Calculated properties

SG4 predicts that alpha-quartz germanium dioxide (-1.5% biaxial strain in the (0001) plane) has a lowest ω_opt(Γ) (< 0 if imaginary) of 122.9 cm^-1, an average ε∞ of 3.161, a directionally averaged long-wavelength refractive index of 1.778 and a double refraction (ne − no) of 0.040. Measurements on unstrained GeO2 (P42/mnm) find an electronic permittivity of 4.4 (along c). Measurements on unstrained GeO2 (hexagonal, P3121) find a size of the birefringence of 0.04. Measurements on unstrained GeO2 (quartz, P3121) find a refractive index of 1.735. revPBE0 gives Ga2Al3N5 [R3m] (at 4 GPa) a computed direct band gap of 5.113 eV. Measurements on Al0.6Ga0.4N (alloy, wurtzite, P63mc) find a band gap of 4.72 eV (film, 295 K, optical transmission). HSE06+D3 predicts that WMoSe4 [Cm] (at 4 GPa) has a computed direct band gap of 1.767 eV. In the lab, WMoSe4 (alloy, P63/mmc) at ambient pressure shows a smallest direct gap of 1.56 eV (optical absorption at room temperature). PBEsol0 gives KBa2PO [P4/mmm, #123] a computed band-gap energy of 1.74 eV. PET-OMat-S (machine-learned potential) predicts that Pb4HgSTe4 [R-3m, #166] has a lowest ω_opt(Γ) (< 0 if imaginary) of 20.84 cm^-1. DFT-LDA gives CaAu [Cmcm, #63] a lowest ω_opt(Γ) (< 0 if imaginary) of 64.38 cm^-1. vdW-DF2 gives BaMg5P4 [P-3m1, #164] (+1.5% uniaxial strain along [1-100]) a computed direct band gap of 1.508 eV. HSE06 hybrid DFT predicts that Cu2InGaSeTe3 [P1] (at 6 GPa) has a computed direct band gap of 1.445 eV. evGW0@r2SCAN gives MgBi4O8 [P-1, #2] (+2% biaxial strain in the (001) plane, other dimensions held) a computed direct band gap of 2.346 eV. r2SCAN+D3(BJ)-ATM gives Sc2In2Ga3N7 [R3m, #160] a mean atomic volume of 10.8 Å³/atom. HSE06 hybrid DFT predicts that GaAl2P3 [P3m1, #156] (at 2 GPa) has a computed direct band gap of 3.163 eV. B1WC gives LiLuS2 [I41/amd, #141] a computed direct band gap of 2.939 eV. PBEsol+DMFT gives VSn2S3Se3 [R3] (+1.2% biaxial strain in the (0001) plane) a largest long-lived d-shell local moment in the paramagnetic state of 0.362 Bohr magnetons, a maximum instantaneous local moment of a d shell of 1.834 Bohr magnetons and a quasiparticle mass enhancement 1/Z of 1.250. r2SCAN50 predicts that CsErS2 [R-3m, #166] has a net spin moment of 0.75 μB/atom. PET-OMAD-S (machine-learned potential) gives BaSrPd2Zn2 [P-3m1] an elastic constant C44 of 21.49 GPa, a Hill-averaged Poisson ratio of 0.329, a longitudinal wave speed cL in a polycrystal of 3.470 km s⁻¹, a S-wave velocity of the polycrystalline material of 1.753 km s⁻¹ and a Debye temperature from elastic constants of 202.0 K. r2SCAN meta-GGA predicts that SrAg2Te2 [I4/mmm, #139] has an effective mass of electrons of 0.24 mₑ. EAM (force field) predicts that Pd4Au [Immm, #71] (+0.5% biaxial strain in the (010) plane) has a lowest ω_opt(Γ) (< 0 if imaginary) of 60.14 cm^-1. r2SCAN meta-GGA gives FePt2Pd [P4/mmm, #123] (remark: not the ground state) a lowest ω_opt(Γ) (< 0 if imaginary) of 72.62 cm^-1. PBEsol on HSE06 bands + spin-orbit coupling gives 3R-molybdenum diselenide [R3m, #160] (-1.2% biaxial strain in the (0001) plane) (remark: doubtful: the differences between the cells may be largely numerical noise or rounding) a hole mobility μ⊥ at 300 K (perpendicular to the strain plane) of 104.6 cm²/(V s). DFT-LDA predicts that Zr3Rh2AuAl3 [P-62m, #189] has a mean atomic volume of 17.0 Å³/atom. DFT (PBEsol) predicts that NbWB2 [Pmc21] has a lowest ω_opt(Γ) (< 0 if imaginary) of 128.8 cm^-1, an EPC constant λ of 0.621 and an electron mean free path at 300 K of 5.863 nm. DFT-LDA predicts that RhNi2Ag3 [P4/mmm, #123] has a net spin moment of 0.16 μB/atom. rVV10 predicts that MgGeZn2O4 [Pmm2, #25] has a computed band-gap energy of 1.59 eV. HSE06 hybrid DFT predicts that MgTiIrZn [F-43m, #216] has a lowest ω_opt(Γ) (< 0 if imaginary) of 107.4 cm^-1.